Simulation summary

PtTa3 [Pm-3n] by LDA -> computed band gap 0.00 eV [experiment: band gap = 0 eV (A15, a metal, no gap)]
GaSb3Se4Te2 [R3m], +1.6% biaxial strain in the (0001) plane, other dimensions held by HISS -> computed band gap 0.47 eV
Tl3YAc2Te6 [C2/m], +2% biaxial strain in the (010) plane by r²SCAN+SOC -> computed band gap 1.42 eV
K3ClBr2 [P-3m1], at 2 GPa by HSE06 -> computed band gap 6.02 eV
BeTe [F-43m], -1% uniaxial strain along [001] by HSE06 -> computed band gap 2.59 eV [experiment: unstrained BeTe (F-43m): band gap = 2.8 eV]
YB2C2 [P4/mbm], on the lattice of LaB2C2 by PBEsol -> computed band gap 0.00 eV [experiment: unstrained YB2C2 (P4/mbm): band gap = 0 eV (a metal, no gap)]
Rb2InBr5 [P4/mmm] by DD-r²SCANH+SOC -> computed band gap 4.66 eV
PtCs2H2 [I4/mmm] by HSE06 -> computed band gap 2.33 eV